First-principles data

Q: What does WC give for Au5Ag (P-6m2) (remark: doubtful)?
A: The electronic DOS in a window of about ±0.4 eV centered on the Fermi energy is 0.332 states/eV per atom.

Task: estimate the PBEsol+DMFT result for the neutral iron vacancy (V_Fe) in MgFeRh4Al2 (P4/mmm) (calculated in a cell of 32 atoms).
Answer: long-time d-shell moment in the paramagnet (maximum over sites) 2.947 Bohr magnetons and max. d-shell μ_inst 3.094 Bohr magnetons

Task: estimate the PBEsol result for V substituting for Ti (site 2 of 2) in Bi2Ti4O11 (C2/m) (1 in 8).
Answer: theoretical largest eigenvalue gap in the neighborhood of the Fermi level 1.766 eV and theoretical energy gap between occupied and unoccupied states 0.321 eV
As measured, undoped Bi2Ti4O11 (monoclinic, C2/c) has an optical gap of 3.24 eV (powder, UV-Vis diffuse reflectance).

Q: What does PBEsol+D3(BJ) give for the (11-20) surface of In3GaPAs3 (P3m1) (8.4 Å film)?
A: The ionisation energy is 5.2 eV.

Task: estimate the LDA result for lanthanum replacing scandium (La_Sc) in wolframite-type ScNbO4 (P2/c) (1/4 substitution).
Answer: theoretical largest eigenvalue gap in the neighborhood of the Fermi level 3.374 eV and theoretical energy gap between occupied and unoccupied states 3.374 eV
Experimentally, undoped ScNbO4 (monoclinic wolframite-type, P2/c) has a band gap of 4.8 eV (powder, UV-vis diffuse reflectance).

Q: What does HISS give for the YZr4Ru5(1 1 0) surface (P4/mmm) (9.2 Å thick film) (remark: doubtful: it includes the strain energy of another functional's geometry)?
A: The E_surf is 2.6 J/m2.

Task: estimate the PBEsol+DMFT result for Ni substituting for Si in BaSi2 (P4332) (1 in 16).
Answer: long-time d-shell moment in the paramagnet (maximum over sites) 0.000 Bohr magnetons and max. d-shell μ_inst 0.568 Bohr magnetons

Q: What does r2SCAN+SOC give for a neutral Ar interstitial in ScSb (P63/mmc) (32-atom cell)?
A: The electronic DOS in a window of about ±0.4 eV centered on the Fermi energy is 0.205 states/eV per atom.

Task: estimate the r²SCAN result for Bi substituting for Nb in D022 NbAl3 (I4/mmm) (1 in 9).
Answer: electronic DOS in a window of about ±0.4 eV centered on the Fermi energy 0.287 states/eV per atom

Q: What does PBEsol give for Ca substituting for Ba in BaOsF6 (R-3m) (1 in 4)?
A: The net spin magnetic moment per cell is 8 Bohr magnetons and the largest single-site spin moment (m_max) is 1.151 Bohr magnetons.

Task: estimate the r²SCAN result for aluminum replacing cobalt (Al_Co) in Fe6CoGe (P4/mmm) (1/4 substitution).
Answer: cell parameter a 4.067 Å, unit-cell edge length c 5.763 Å, average nearest-neighbor distance at the 8-coordinate dopant site 2.524 Å and relative change in volume per atom 0.446 %

Task: estimate the r2SCAN+SOC result for Ti4TaV3Si8 (Pmm2).
Answer: electronic DOS in a window of about ±0.4 eV centered on the Fermi energy 0.562 states/eV per atom